Computed values

## Ta3Mo5 in Pmmm, No. 47, (010) plane strained biaxially by +1.5%
EAM (force field) results
volume: 17 Å³ per atom

## ordered AlTe0.25Se0.25S0.5 in P3m1, No. 156, (0001) plane strained biaxially by +1.5%
SevenNet-l3i5+D3(BJ) (machine-learned potential) results
energy relative to the unstrained cell: 3.324 meV/atom
mean in-plane stress, positive in tension: 1.415 GPa

## LiNbS3 in R3c, No. 161, (0001) plane strained biaxially by +0.5%
DFT (PBE) results
lattice constant a: 6.354 Å
lattice constant c: 16.94 Å
density: 3.297 g/cm³
mean distance to the nearest neighbour: 2.365 Å
shortest distance from S to its first shell of neighbours: 2.317 Å
longest distance from S to its first shell of neighbours: 2.661 Å

## AuLi3 in Pm-3m, No. 221
DFT (PBEsol) results
remark: doubtful
volume: 15 Å³ per atom
expt.: AuLi3 (Fm-3m): volume = 15.64 Å³/atom (diffraction)